Computed values

| Crystal | Symmetry | Theory | Remark | Calculated E_g [eV] | expt. |
|---|---|---|---|---|---|
| Zr3Nb4N8 | Cm | HSE06 | - | 0.00 | - |
| Sr2TaWO6 | I4/m | HSE06 | - | 0.72 | - |
| YIn3O6 | P2_1/m | r²SCAN | - | 2.35 | - |
| NdCoAsO | P4/nmm | r²SCAN | 4f levels left out | 0.00 | band gap = 0 eV (metallic, no gap) |
| Zn3VO5 | P2_1 | r²SCAN+U | - | 0.74 | - |
| SnNbO3F | Cc | HSE06 | - | 3.28 | - |
| PtWSe4 | P312 | rev-vdW-DF2 | - | 0.14 | - |
| GaGeO4(CO2) | Pmmn | r²SCAN+rVV10 | - | 0.78 | - |
| SrCd2Te2O7 | C2 | HSE06 | - | 3.94 | - |
| orthorhombic CsFeO2 | - | HSE06 | - | 4.83 | - |
| LiNd2OsO6 | P21/c | HSE06 | 4f levels left out | 2.43 | - |
| Ca2Ga(CN2)2N | P2_1/m | r²SCAN | - | 2.25 | - |
| Zn3Be2O5 | P3 | r²SCAN | - | 1.03 | - |
| AcS2 | C2/m | HSE06 | - | 1.64 | - |
| indium monoselenide (InSe) | C2/c | r²SCAN+rVV10 | - | 0.64 | InSe (γ (InSe-I)): band gap = 1.27 eV (298 K) |
| B2 rubidium fluoride | - | r²SCAN | - | 7.26 | RbF (Fm-3m): optical gap = 9.5 eV (lowest absorption peak) |
| LuAl3C3 | R-3 | HSE06 | - | 1.52 | - |
| Na4CrF6 | P4/mmm | r²SCANh | - | 2.86 | - |
| Zn2PdIrS5 | P-1 | r²SCAN+rVV10 | - | 0.00 | - |
| magnesium telluride (MgTe) | Cmc2_1 | HSE06 | - | 2.01 | MgTe (phase not stated): band gap = 3.5 eV (approximate) |
| Ge2SeS | P2_1/m | HSE06 | - | 0.86 | Ge2SeS (alloy, Pnma): band gap = 1.28 eV (optical absorption) |
| FeAuF6 | R32 | HSE06 | - | 3.23 | - |
| CoPo2 | P-3m1 | r²SCAN+rVV10 | - | 0.00 | - |
| Bi6WO12 | R-3 | HSE06 | - | 3.33 | - |